orthorhombic In2NAs in Pmn21, #31 | PBE0 (remark: doubtful: the step to a band edge, which was taken from another method's bands, may not hold here) | calculated E_g: 0.00 eV
orthorhombic TiO2 in Pnma, #62 | DFT-PBE | mean atomic volume: 17.0 Å3/atom [experimental value: TiO2 (P42/mnm): volume = 10.41 Å³/atom (diffraction)]
hexagonal BaLa3Sb3S in P-6m2, #187, at p = 3 GPa | DFT-PBE | unit cell dimension a: 5.395 Å | cell length c: 11.90 Å | density: 5.268 g/cm^3 | average nearest-neighbor distance ⟨d_NN⟩: 2.992 Å | d_min(S–first shell): 2.786 Å | longest S–X distance (X = first-shell neighbor): 3.115 Å
tetragonal ScLiZr2O6 in I-42m, #121 | DFT-PBEsol (remark: doubtful) | effective mass of electrons: 1.98 mₑ
hexagonal Y3Ni7B2 in P63/mmc, #194 | DFT-PBE | net spin moment: 0.00 μB per atom
Co2NiMn in I4/mmm | SevenNet-0 (machine-learned potential) (remark: doubtful: it relaxed to a cell whose proportions differ from the given one's by over 8%) | bulk elastic modulus: 101 GPa
cubic MgZnIn4O8 in F-43m, #216 | DFT-PBE | mean atomic volume: 13.2 Å3/atom
O3Br, 2D form | vdW-DF-C09 | electron affinity χ: 7.33 eV
rhombohedral Ni3S2, (11-20) in-plane biaxial strain of +3.6% | DFT-PBE | cell length c: 7.388 Å | density: 5.690 g/cm^3 | average nearest-neighbor distance ⟨d_NN⟩: 2.249 Å | d_min(Ni–first shell): 2.242 Å | longest Ni–X distance (X = first-shell neighbor): 2.613 Å | strain component in the direction normal to (11-20): -3.202 % [experimental value: unstrained Ni3S2 (heazlewoodite, R32): a = 5.74, c = 7.14 Å, density = 5.82 g/cm³ (measured specific gravity, natural mineral)]
hexagonal AuScO2 in P63/mmc, #194, (0001) in-plane biaxial strain of -1.5% | DFT-PBEsol | mean atomic volume: 13.3 Å3/atom
edgarbaileyite (Hg6Si2O7), under uniaxial strain of +1.6% in the [100] direction, other dimensions fixed | DFT (LDA) | orientationally averaged effective hole mass (harmonic average): 0.735 mₑ
trigonal CaMn2Sb2 in P-3m1, #164, at p = 6 GPa | DFT (r2SCAN) | calculated minimum direct energy gap: 0.989 eV
trigonal TiPd2Te4Se2 in P3m1, #156 | DFT (LDA) (remark: doubtful: it includes the strain energy of another functional's geometry) | formation enthalpy: -0.46 eV per atom
MgZnGeO4 in I212121, +1.2% uniaxial strain along [010] | DFT-PBE | longest Mg–X distance (X = first-shell neighbor): 1.988 Å | average lateral strain: -0.468 %
wurtzite GaSb in P63mc, #186, (10-10) in-plane biaxial strain of -1% | PET-OMat-S (machine-learned potential) | min. optical phonon freq. at Γ (imag. as negative): 38.20 cm^-1
Ti3B2Si in P63/mmc | AM05 | average DOS within approximately ±0.4 eV of the Fermi level: 0.579 states/eV per atom
cubic YIn3N4 in Pm-3m, #221 | DFT (r2SCAN) | modulus of rigidity (Hill average): 108.9 GPa | Hill-averaged Young's modulus: 270.5 GPa | elastic stiffness c11: 293.1 GPa | elastic stiffness c12: 116.0 GPa | elastic stiffness c44: 125.0 GPa
orthorhombic GeSiO4 in Cmmm, #65, under +4.5% shear between [001] and [010] | DFT-PBE | average nearest-neighbor distance ⟨d_NN⟩: 1.808 Å | d_min(O–first shell): 1.778 Å | longest O–X distance (X = first-shell neighbor): 1.955 Å
cubic HfGe in F-43m, #216 | DFT (r2SCAN) | density: 7.502 g/cm^3 | average nearest-neighbor distance ⟨d_NN⟩: 2.623 Å | unit cell dimension a: 6.058 Å | average distance from the Hf site to its 4 nearest neighbors: 2.623 Å
orthorhombic InPtZn in Imma, #74, +1.2% [001] uniaxial strain | DFT-PBEsol | average DOS within approximately ±0.2 eV of the Fermi level: 0.323 states/eV per atom | E(ε) − E(0): 0.556 meV/atom | uniaxial stress (+ tensile, − compressive): 0.915 GPa
trigonal W4SeTe7 in P3m1, #156 | rev-vdW-DF2 | mean atomic volume: 24.8 Å3/atom
hexagonal MnTe in P63/mmc, #194, (11-20) in-plane biaxial strain of +2% | DFT-PBEsol (remark: doubtful) | average DOS within approximately ±0.2 eV of the Fermi level: 0.330 states/eV per atom
α-CsCl, (001) in-plane biaxial strain of -0.75% | CHGNet 0.3.0 (machine-learned potential) | E(ε) − E(0): 0.424 meV/atom | average in-plane stress (σ_xx + σ_yy)/2 (tensile > 0): -0.235 GPa
hexagonal Cu2SeTe in P-6m2, #187 | DFT-PBEsol | mean atomic volume: 18.1 Å3/atom